Computed values

Q: What does DFT-PBE give for rock-salt tantalum carbide (Fm-3m, cubic) (-3% strain applied along the [111] axis)?
A: The calculated band gap is 0.00 eV.

In experiments on unstrained CuInSe2 (I-42d), the volume is 24.26 Å³/atom (diffraction).
Q: What does PET-OMat-S (machine-learned potential) give for rhombohedral copper indium diselenide (R3m, rhombohedral) (+2% strain applied along the [11-20] axis)?
A: The cell volume per atom is 25.5 Å^3/atom.

Task: estimate the TPSS result for tetragonal RuAl2 intermetallic (I4/mmm, tetragonal) (under an applied pressure of 5 GPa).
Answer: frequency of the lowest Γ-point optical mode (negative values denote imaginary frequencies) 272.0 1/cm

Experimentally, HgTe (F-43m) has a bulk modulus of 45.5 GPa.
Task: estimate the MACE-MPA-0 (machine-learned potential) result for cubic mercury telluride (F-43m, cubic).
Answer: bulk modulus K 38 GPa

Task: estimate the DFT-PBEsol result for cubic manganese rhodium germanide (MnRh2Ge) (Fm-3m, cubic) (in the MnCo2Ge lattice).
Answer: electronic density of states near the Fermi level (within about 0.2 eV) 0.524 states/eV per atom, mean Fermi speed 3.641 10⁵ m/s, electron spin polarization in an energy window around E_F -15.22 % and largest on-site spin moment 3.400 Bohr magnetons

Q: What does CHGNet 0.3.0 (machine-learned potential) give for trigonal RhPt2 intermetallic (P-3m1, trigonal) (+2.25% isotropic strain within the (0001) plane)?
A: The frequency of the lowest Γ-point optical mode (negative values denote imaginary frequencies) is 46.16 1/cm.

Task: estimate the PW91 result for Ga5As4Sb (Cm) (+4.5% uniaxial strain along [010], other dimensions held) (remark: doubtful: the gap is so narrow that the bands may be crossed or inverted).
Answer: calculated smallest direct gap 0.028 eV

Task: estimate the DFT-PBE result for trigonal C4PbSi3 (P3m1, trigonal).
Answer: hole effective mass m_h* harmonically averaged over directions 0.582 m_e, polycrystalline shear modulus in the Voigt-Reuss-Hill approximation 128.6 GPa, Young's modulus (Voigt–Reuss–Hill average) 307.4 GPa, C11 356.7 GPa and C12 84.61 GPa

Experiment gives MgGeN2 (Pna21) a band gap of 4.28 eV (film, optical transmittance).
Q: What does DFT-HSE06 give for trigonal magnesium germanium nitride (P3m1, trigonal)?
A: The calculated smallest direct gap is 1.444 eV.

Q: What does DFT-r2SCAN give for TiSi (Cmmm) (+2% uniaxial strain along [010])?
A: The cell volume per atom is 14.5 Å^3/atom.

Task: estimate the PET-OMAD-S (machine-learned potential) result for In3AlGa2P6 (P31m).
Answer: cell volume per atom 22.8 Å^3/atom

Task: estimate the DFT-PBEsol result for Cu2Co2N (P4/mmm).
Answer: electronic density of states near the Fermi level (within about 0.2 eV) 1.204 states/eV per atom, electron spin polarization in an energy window around E_F -81.41 % and largest on-site spin moment 1.658 Bohr magnetons